First-principles data

Task: estimate the GGA-PBEsol result for α-Sr2VO4 (ε_biax = -0.75% in the (001) plane).
Answer: atomic volume 13 Å3/atom
Experimentally, unstrained Sr2VO4 (I4/mmm) has a volume of 13.22 Å³/atom (diffraction).

Task: estimate the HSE result for ordered CdSe0.5Te0.5 in P4/nmm, no. 129.
Answer: calculated bandgap 0.0 eV

Q: What does DSH give for Sb2TeO6 in Aea2?
A: The threshold energy for strong absorption (10 per micrometer) is 4.028 eV, the optical reflectivity at a wavelength of 589 nm is 15.03 %, the refractive index at a wavelength of 589 nm is 2.266, the extinction coefficient at 589 nm is 0.001, the refractive index at a wavelength of 193 nm is 2.473 and the extinction coefficient at 193 nm is 1.045.

Task: estimate the PET-OMAD-S (machine-learned potential) result for Pb2 S4 Sn1 Zn1 in Pm, no. 6.
Answer: lowest optical-branch frequency at the BZ center (negative for an imaginary mode) 18.29 1/cm

Task: estimate the HSE result for B1 Ni2 Rh4 Ti2 in I4/mmm, no. 139.
Answer: formation energy per atom -0.8 eV/atom

Task: estimate the PET-OMat-S (machine-learned potential) result for C1 Ge1 Si3 in Imm2, no. 44 (remark: without LO-TO splitting).
Answer: top zone-centre optical mode 741 1/cm

Task: estimate the LDA result for YInN2 in C2/m.
Answer: calculated direct band gap 1.355 eV

Q: What does r²SCAN give for CuAu-ordered CuInS2 in P-4m2 (+1.6% biaxial strain in the (001) plane)?
A: The 50th-percentile optical transition energy is 4.318 eV, the energy difference ΔE with respect to the unstrained lattice is 2.470 meV/atom and the mean biaxial stress (tension positive) is 1.222 GPa.

Q: What does GGA-PBEsol give for Bi1 Cu1 Ge1 Se1 in R3m, no. 160?
A: The formation energy per atom is 0.0 eV/atom.

Q: What does PET-OMat-S (machine-learned potential) give for O2 Si1 in P21/c, no. 14?
A: The atomic volume is 12 Å3/atom.
As measured, O2 Si1 (P3221) has a volume of 13.03 Å³/atom (diffraction).

Q: What does HSE give for Ca2 S3 Y1 in P-3m1, no. 164?
A: The formation energy per atom is -2.3 eV/atom.

Task: estimate the mBEEF result for Co3 Ni1 in P63/mmc, no. 194 (under an applied pressure of 8 GPa).
Answer: DOS near E_F (about ±0.2 eV) 0.492 states/eV per atom, degree of spin polarisation around E_F -48.64 % and max. atomic spin moment m_s 1.812 μ_B

Task: estimate the r²SCAN result for alpha-Y2Si2O7 in P-1 (-0.5% uniaxial strain along [001]).
Answer: calculated bandgap 5.5 eV

Task: estimate the HSE result for Mo3 Nb1 Zr2 in R-3m, no. 166 (remark: without LO-TO splitting).
Answer: top zone-centre optical mode 318 1/cm

Q: What does r²SCAN give for CaBeAsH in P3m1 (on the lattice of CaBePH)?
A: The calculated direct band gap is 2.545 eV.

Task: estimate the rev-vdW-DF2 result for O1 P3 Zr4 in Cmmm, no. 65 (under +3.6% shear between [001] and [010]).
Answer: DOS near E_F (about ±0.2 eV) 0.542 states/eV per atom